Simulation summary

Task: estimate the r2SCAN+rVV10 result for triclinic Cu₂SnS₃ (#1).
Answer: net spin moment 0.00 μB/atom

Q: What does r2SCAN+rVV10 give for tetragonal NbNTe (#129)?
A: The formation enthalpy is -0.75 eV per atom.

Q: What does DFT-r2SCAN give for L12 Pt₃Sn?
A: The formation enthalpy is -0.39 eV per atom.
In the lab, it shows a formation enthalpy of -200 kJ/mol (give or take 0.022, at 298 K, by direct calorimetry).

Q: What does DFT-PBE give for trigonal AgScP₂S₆ (#163)?
A: The net spin moment is 0.00 μB/atom.

Task: estimate the DFT-r2SCAN result for rhombohedral Na₄Pb₃O₈ (#166).
Answer: volume per atom 13.7 Å3/atom

Task: estimate the r2SCAN+U result for triclinic CsFe₂O₄ (#2) (remark: the magnetic order is undecided).
Answer: largest local moment 3.97 μ_B, saturation magnetic polarisation J_s 0.00 T and FM stabilisation energy against the most favourable competing order -24 meV per magnetic atom

Q: What does DFT-r2SCAN give for rhombohedral MgHgO₂ (#166)?
A: The ρ is 8.00 g/cm3, the formation energy with respect to competing phases is -2 meV/atom and the atomisation energy per atom is 3.65 eV per atom.

Task: estimate the r2SCAN+U result for hexagonal RbMnCl₃ (#194).
Answer: volume per atom 27.2 Å3/atom

Task: estimate the DFT-r2SCAN result for hexagonal LiSc₂HfC₂ (#194).
Answer: net spin moment 0.00 μB/atom

Q: What does DFT-PBE give for tetragonal rutile SnO₂?
A: The elastic shear modulus is 84.5 GPa and the E is 218 GPa.
Measurements on it find a shear modulus of 98 GPa (polycrystal, 293 K) and a Young's modulus of 263 GPa (298 K).

Task: estimate the r2SCAN with independent particles and HSE06's gap result for triclinic CsPbBiF₆ (#2) (gap: HSE06, wavelength: 589, thickness: 500).
Answer: variation of the optical absorption onset with polarisation 0.16 eV, absorption coefficient at 589 nm 0.00 per μm, high-frequency dielectric constant ε_∞ in the independent-particle approximation 2.83 and constringence 40.9

Task: estimate the DFT-r2SCAN result for hexagonal YNiPb (#189).
Answer: formation enthalpy -0.49 eV per atom

Q: What does DFT-r2SCAN give for BeCN2 (I-42d)?
A: The ρ is 2.16 g/cm3 and the atomisation energy per atom is 5.78 eV per atom.

Task: estimate the r2SCAN+rVV10 result for orthorhombic FeCl₃ (#58).
Answer: net spin moment 0.00 μB/atom

Task: estimate the DFT-PBE result for LaIr (Fm-3m).
Answer: net spin moment 0.00 μB/atom

Task: estimate the r2SCAN+rVV10 result for TlAcTe2 (P4/mmm).
Answer: volume per atom 34.5 Å3/atom

Task: estimate the DFT-r2SCAN result for hexagonal LiTaSe₂ (#187).
Answer: ρ 7.32 g/cm3, formation energy with respect to competing phases 128 meV/atom, atomisation energy per atom 4.67 eV per atom and electronic DOS g(E_F) 0.21 per eV per atom

Task: estimate the DFT-r2SCAN result for cubic Ca₂ZnH₆ (#225) (gap: HSE06, wavelength: 589, thickness: 500).
Answer: computed Kane energy at the minimum direct band gap 0.00 eV

Q: What does DFT-PBE give for tetragonal LaAgSi (#109)?
A: The volume per atom is 23.9 Å3/atom.

Task: estimate the DFT-PBE result for Heusler Rh2CuSn (Fm-3m).
Answer: net spin moment 0.00 μB/atom

Q: What does DFT-r2SCAN give for tetragonal Ba₂PbO₄ (#138)?
A: The ρ is 7.26 g/cm3, the formation energy with respect to competing phases is -25 meV/atom and the atomisation energy per atom is 4.80 eV per atom.
Experiment gives Ba2PbO4 (tetragonal, I4/mmm) a density of 7.34 g/cm³.

Task: estimate the r2SCAN+rVV10 result for HfZrCl6 (P31m).
Answer: formation enthalpy -2.07 eV per atom

Q: What does DFT-r2SCAN give for MnFe3N (Pm-3m)?
A: The volume per atom is 11.2 Å3/atom.

Q: What does DFT-PBE give for RbYbBr3 (Pnma)?
A: The net spin moment is 0.00 μB/atom.

Q: What does DFT-HSE06 give for orthorhombic SrMg₂Si₂O₇ (#63)?
A: The net spin moment is 0.00 μB/atom.

Q: What does DFT-r2SCAN give for monoclinic Cs₆Cu₄O₉ (#8)?
A: The ρ is 4.24 g/cm3, the formation energy with respect to competing phases is 82 meV/atom and the atomisation energy per atom is 3.47 eV per atom.

Q: What does DFT-PBE give for monoclinic ScVN₂Cl₂ (#11)?
A: The volume per atom is 20.3 Å3/atom.

Q: What does DFT-HSE06 give for perovskite SrGeO₃?
A: The net spin moment is 0.00 μB/atom.

Q: What does r2SCAN+U give for tetragonal RbPdCrF₆ (#129)?
A: The volume per atom is 15.3 Å3/atom.

Task: estimate the DFT-HSE06 result for rhombohedral LuMg₂TaO₆ (#146).
Answer: computed VBM–CBM gap 6.06 eV

Q: What does DFT-PBE give for DyMg3 (P63/mmc) (remark: 4f moments left out)?
A: The net spin moment is 0.00 μB/atom.

Q: What does DFT-PBEsol give for hexagonal LuMn₆Ge₄Si₂ (#191)?
A: The formation enthalpy is -0.41 eV per atom.